Calculated properties

| crystal | symmetry | system | theory | remark | result | expt. |
|---|---|---|---|---|---|---|
| Y2CaSe4 | Fd-3m, cubic | - | hybrid DFT (HSE06) | - | computed VBM–CBM gap 3.1 eV | - |
| ordered Ta0.5Nb0.5C | P-6, hexagonal | - | DFT (PBE) | - | DOS within ~0.4 eV of EF 0.534 states/eV per atom | - |
| rock-salt barium sulphide | Fm-3m, cubic | - | DFT (PBE) | - | crystallographic density Dx 4.239 g cm⁻³; ⟨dNN⟩ 3.213 Å; unit-cell edge length a 6.426 Å; average distance from the Ba site to its 6 nearest neighbors 3.213 Å | density = 4.25 g/cm³ (given as specific gravity), a = 6.39 Å (rock salt) |
| CdMnTe2 | Cm, monoclinic | uniaxially strained by +0.75% along [010] | DFT (PBEsol) | - | maximum first-shell bond length around cadmium 2.802 Å; mean transverse strain ε_trans -0.278 % | - |
| CdCo3O4 | P3m1, trigonal | - | PET-OMat-S (machine-learned potential) | - | C44 20.05 GPa; polycrystalline Poisson's ratio ν (Hill average) 0.404; speed of sound (longitudinal, polycrystalline) 5.138 km/s; polycrystalline transverse sound velocity 2.064 km/s; θD from elastic constants 292.8 K | - |
| Rb2AgFeF6 | I4/mmm, tetragonal | - | PBE+U | - | net spin moment 0.0 Bohr magnetons per atom | - |
| Na2Au4CdS4 | Ibam, orthorhombic | - | HSE06@PBE | - | computed minimum direct band gap 2.547 eV | - |
| titania | Fm-3m, cubic | constrained to the HfO2 lattice | DFT (PBEsol) | - | bulk modulus K 126 GPa | unstrained TiO2 (tetragonal): bulk modulus = 206 GPa (polycrystal, 293 K) |
| α-quartz SiO2 | P3221 | -1.5% biaxial strain in the (0001) plane, other dimensions held | DFT (PBE) | - | ⟨dNN⟩ 1.625 Å; minimum first-shell distance around O 1.625 Å; maximum first-shell bond length around oxygen 1.629 Å | - |
| Cd3MnO4 | Pm-3m, cubic | - | DFT (PBEsol) | - | heat of formation -1.1 eV/atom | - |
| PtNi3Ge4 | P4/mmm | - | DFT (PBEsol) | - | DOS within ~0.2 eV of EF 0.534 states/eV per atom | - |
| AlNbC2 | P63mc | - | DFT (PBEsol) | - | C33 151.9 GPa; C44 67.82 GPa | - |
| vanadium(III) oxide chloride | - | 2D sheet | rSCAN | - | DOS within ~0.2 eV of EF 0.352 states/eV per atom; spin polarization near the Fermi level 100 %; largest local spin magnetic moment μ_spin 1.814 Bohr magnetons | - |
| CoIr2 | P-3m1 | +1% biaxial strain in the (0001) plane | DFT-LDA | - | net spin moment 0.4 Bohr magnetons per atom | - |
| RbVWO6 | Ima2, orthorhombic | - | DFT (r2SCAN) | - | computed Eg sampled on the k-grid (possibly larger than the full-zone gap, set to 0 when less than 0.1 eV) 2.15 eV | - |
| NiClI | - | 2D sheet, under an in-plane biaxial strain of -0.5% | DFT (PBEsol) | - | ⟨dNN⟩ 2.496 Å; vertical height h between the lowest and highest atoms 2.784 Å; minimum first-shell distance around Cl 2.423 Å; maximum first-shell bond length around chlorine 2.423 Å | - |
| NbW3S8 | Cm, monoclinic | - | r²SCAN+D3(BJ) | - | cell volume per atom 18 Å³/atom | - |
| Heusler compound CrRu2Si | - | - | DFT (PBEsol) | not the ground state | unit-cell edge length a 5.861 Å; crystallographic density Dx 9.311 g cm⁻³; ⟨dNN⟩ 2.538 Å | - |
| cubic perovskite barium titanium oxide | - | - | DFT (PBE) | - | electron effective mass 0.55 m_0 | BaTiO3 (phase not stated): electron mass = 10 m_e (smallest effective mass, slightly oxygen-deficient) |
| Sn2PtS4Se2 | P-3m1, trigonal | - | DFT-LDA | - | cell volume per atom 21 Å³/atom | - |
| LuCo3Ag2 | P6/mmm, hexagonal | - | PET-OMat-S (machine-learned potential) | - | heat of formation 0.1 eV/atom | - |
| rhombohedral lanthanum orthoferrite | - | -4.5% biaxial strain parallel to (0001) | DFT (PBE) | - | cell volume per atom 11 Å³/atom | unstrained LaFeO3 (Pnma): volume = 12.11 Å³/atom (diffraction) |
| Co4GeSi3 | R3 | +1% biaxial strain in the (10-10) plane | GFN1-xTB (tight binding) | - | cell volume per atom 12 Å³/atom | - |
| Li2NbBiO6 | R3, rhombohedral | - | PW91 | - | electron effective mass 0.68 m_0 | - |